First-principles data

Sc₃TaN₄ (P2/c, no. 13) by DFT (r2SCAN) => bulk modulus B_0 247 GPa
stannite-type Cu₂HgSnS₄ by r2SCAN+rVV10 => bulk modulus B_0 75 GPa
LaZn₃As₃ (Pnma, no. 62) by r2SCAN+rVV10 => bulk modulus B_0 73 GPa
Mg2Sn3O8 (P63mc) by r2SCAN+U => bulk modulus B_0 132 GPa
Ta₄FeGa (P3m1, no. 156) by DFT (r2SCAN) => bulk modulus B_0 191 GPa
Sc3PbO (Pm-3m) by r2SCAN+rVV10 => bulk modulus B_0 106 GPa
perovskite YTiO₃ by r2SCAN+U => bulk modulus B_0 188 GPa [measured: bulk modulus 163 GPa (orthorhombic perovskite (GdFeO3 type), 295 K, synchrotron powder XRD in diamond-anvil cell)]
Bi3AsS3 (R3m) by DFT (r2SCAN) => bulk modulus B_0 29 GPa
alpha-Fe₂O(PO₄) by r2SCAN+U => bulk modulus B_0 139 GPa
calcium ferrite-type SrSc₂O₄ by DFT (r2SCAN) => bulk modulus B_0 155 GPa
Hf₅Te₄ (I4/m, no. 87) by DFT (r2SCAN) => bulk modulus B_0 83 GPa
BaCo₂Ge₂ (I4/mmm, no. 139) by DFT (r2SCAN) => bulk modulus B_0 58 GPa